MgY$_2$Ni$_9$ (R3m) (+1.5% biaxial strain in the (10-10) plane, other dimensions held) was studied in HSE, where its theoretical electronic band gap equals 0.00 eV. Within TPSS, CrMnCu$_6$ (P4/mmm) (remark: not the ground state) is found to have a total magnetic moment per atom of 1.02 Bohr magnetons per atom. Within HSE, Mg$_2$ZnSnO$_4$ (C2/m) is found to have an energy at which optical absorption first reaches 10 per micrometre of 1.818 eV, a refractive index n (λ = 589 nm) of 2.758, an absorption index k at 589 nm of 1.383, a refractive index n (λ = 193 nm) of 2.210 and an absorption index k at 193 nm of 1.032. TiGeSe (P4/nmm) was studied in r²SCAN, where its mass density equals 6.461 g/cm3, its average nearest-neighbor distance equals 2.652 angstrom, its unit-cell edge length a equals 3.601 angstrom, its lattice parameter c equals 7.906 angstrom and its average nearest-neighbor distance at the 9-coordinate Ti site equals 2.739 angstrom. ordered In$_{0.5}$Ga$_{0.375}$Al$_{0.125}$P (P$\bar{4}$m2) was studied in GGA-PBEsol, where its volume per atom equals 22.7 Å³ per atom. C10H16N4O4 (P21/c) was studied in optPBE-vdW, where its volume per atom equals 9.5 Å³ per atom. When it is measured, the volume is 8.65 Å³/atom (100 K, diffraction). CaV$_2$Se$_4$ (Pnma) was studied in GGA-PBEsol (remark: doubtful: two programs disagree under PBEsol), where its maximum spin magnetic moment on a single atom equals 1.773 Bohr magnetons. La2Ir3CuGa4 (P-4m2) (-1% biaxial strain in the (110) plane) was studied in PET-OMAD-S (machine-learned potential), where its E$_{strained}$ − E$_{unstrained}$ equals -0.029 meV per atom and its avg. in-plane stress (+ = tension) equals 0.054 GPa. Within vdW-DF-C09, Mn$_4$CoAl$_5$ (P4/mmm) is found to have a total magnetic moment per atom of 0.88 Bohr magnetons per atom. Sr$_3$HfMn$_2$O$_9$ (P$\bar{3}$m1) was studied in HSE, where its E$_{form}$ equals -2.71 eV/atom. Y$_3$Pt$_2$In$_3$ (P$\bar{6}$2m) was studied in PBEsol+SOC (remark: doubtful), where its mean density of states in a window of roughly ±0.2 eV centred on E$_F$ equals 0.530 states/eV per atom. BeSnPAs (I2$_1$2$_1$2$_1$) was studied in HSE, where its theoretical minimum direct energy gap equals 1.468 eV and its orientationally averaged effective hole mass (harmonic average) equals 0.207 m0.